crystal; space group; system; method; remark; formation energy [eV/atom]; experiment
BeSnP2; I-42d; -; DFT (PBEsol); -; -0.23; -
AsIn₃P₂; Cm, no. 8; -; DFT (PBE); -; -0.23; -
LiO₆SbZn₃; R3̄c, no. 167; -; PW91; doubtful: it includes the strain energy of another functional's geometry; -1.42; -
AsNiO₆V; Cc, no. 9; -; DFT (PBE); doubtful: it includes the strain energy of another functional's geometry; -1.42; -
AlGa₅P₃Sb₃; P3m1, no. 156; -; DFT (LDA); doubtful: it includes the strain energy of another functional's geometry; -0.19; -
Br₃CuLi₂; P3̄m1, no. 164; -; DFT (PBEsol); -; -1.17; -
ZrSi4CGe4; Imm2; -; DFT (PBE); -; 0.13; -
La₂LiNiSb₄; P4̄m2, no. 115; -; AM05; doubtful: it includes the strain energy of another functional's geometry; -0.83; -
PdPtSi₂; Pmn2₁, no. 31; -; PET-OMat-S (machine-learned potential); -; -0.61; -
MnO₄ZnZr; P4₃22, no. 95; -; PBE+U; -; -2.71; -
GeF₂ (germanium difluoride); Pnma, no. 62; -; PET-MAD-S 1.6 (machine-learned potential); doubtful: it includes the strain energy of another functional's geometry; -2.18; GeF2 (P212121): formation enthalpy = -157.35 kcal/mol (298 K)
Au₄Sb₄SiSn; Amm2, no. 38; -; r²SCAN+rVV10; doubtful: it includes the strain energy of another functional's geometry; 0.18; -
δ′-dititanium nitride; -; -; DFT (PBEsol); -; -1.47; Ti2N (P42/mnm): formation enthalpy = -397.4 kJ/mol (handbook value quoted as experimental)
C₂Nb₃; P6₃/mmc, no. 194; -; LAK; doubtful: it includes the strain energy of another functional's geometry; -0.45; -
TiSiO₄ (titanium orthosilicate); F4̄3m, no. 216; initial space group F4̄3m; SevenNet-0 (machine-learned potential); -; -2.96; -
AlAs₃InSc; Imm2, no. 44; -; PET-OMAD-S (machine-learned potential); -; -0.45; -